Computed values

As measured, YTaO4 (P2/c) has an optical gap of 5.1 eV (at an unstated temperature, from absorption and luminescence, on a powder).
Q: What does HSE06@PBE give for the M'-yttrium tantalate(010) surface (16.6 Å film)?
A: The theoretical band gap is 5.98 eV.

Experimentally, bulk PbS0.5Se0.5 (alloy, Fm-3m) has a band gap of 0.33 eV (300 K).
Task: estimate the DFT-HSE06 result for the ordered PbS0.5Se0.5(11-20) surface (P3m1) (6.3 Å film).
Answer: theoretical band gap 0.98 eV

Task: estimate the HSEsol result for the Al2CTe(11-20) surface (R3m) (12.7 Å film).
Answer: theoretical band gap 1.04 eV

Task: estimate the r²SCAN+D3(BJ) result for a sheet of SnGeS2Se2 (C2/m) (2 layers).
Answer: theoretical band gap 0.47 eV